Fe5Mn3 [I4/mmm]
functional: PBEsol+DMFT
largest paramagnetic-state d-shell local moment at long times: 2.946 μ_B
max. instantaneous d moment: 3.287 μ_B

Nb₃Si [I4̄]
functional: r²SCAN
density of states within about 0.4 eV of the Fermi energy: 0.754 states/eV per atom

orthorhombic CaZrO3 [Pnma]
functional: MS0
photon energy at which the absorption coefficient reaches 10 μm⁻¹: 4.924 eV
spectral reflectance at 589 nm: 12.59 %
n(589 nm): 2.100
imaginary part of the refractive index at 589 nm: 0.000
n(193 nm): 2.509
imaginary part of the refractive index at 193 nm: 1.277
measured: refractive index = 2.05 (orthorhombic perovskite, at 589 nm, least principal value)

FePt₃ [I4/mmm], (001) plane strained biaxially by -0.75%
functional: r2SCAN+rVV10
net magnetization: 1.1 μB per atom
measured: unstrained FePt3 (disordered, Fm-3m): saturation moment per atom = 1 μB (disordered by plastic deformation, 24.9 at.% Fe)

calcium iridate [P6₃22]
functional: r2SCAN+SOC
calculated VBM–CBM gap: 0.0 eV
measured: CaIrO3 (post-perovskite, Cmcm): band gap = 0.34 eV (resistivity)

brownmillerite C2A, under an applied pressure of 8 GPa
functional: HSE06
cell volume per atom: 11 Å³ per atom

Ge₂SiN₄ [I4̄2d], -2% uniaxial strain parallel to [001]
functional: TPSS
calculated minimum direct energy gap: 2.927 eV

Y₂TiN₃ [Cmmm]
functional: WC
density of states within about 0.4 eV of the Fermi energy: 0.281 states/eV per atom

MgHgBeS3 [P3m1]
functional: PET-MAD-S 1.6+D3(BJ) (machine-learned potential)
c44: 15.99 GPa
ν_VRH: 0.354
polycrystalline P-wave velocity: 4.577 km s⁻¹
polycrystalline transverse sound velocity: 2.173 km s⁻¹
Debye temperature Θ_D from the average sound velocity: 266.0 K

Ti₃Fe₄Ga [P4/mmm]
functional: TM
spectral reflectance at 589 nm: 58.73 %
n(589 nm): 5.206
imaginary part of the refractive index at 589 nm: 3.456
n(193 nm): 1.058
imaginary part of the refractive index at 193 nm: 2.308

Sc2SeTe2 [R3m]
functional: rev-vdW-DF2
remark: doubtful: the gap is so narrow that the bands may be inverted
conduction-band effective mass: 0.48 m0

Ca₂RuBiO₆ [Fm3̄m]
functional: PBEsol
maximum atom-resolved spin moment: 1.976 μ_B

Fr₂NaLiSe₂ [P4̄m2]
functional: SOGGA11-X
calculated minimum direct energy gap: 4.445 eV

MnFe₂Ge₃ [Cmmm]
functional: r2SCAN+rVV10
cell volume per atom: 15 Å³ per atom

CaAg2SnSe4 [I-42m]
functional: DD-RSH-CAM
calculated VBM–CBM gap: 1.8 eV

IrCo8 [I4/mmm], at 16 GPa
functional: PBEsol
density of states within about 0.2 eV of the Fermi energy: 1.373 states/eV per atom
spin polarisation in the vicinity of the Fermi level: -28.46 %
maximum atom-resolved spin moment: 1.494 μ_B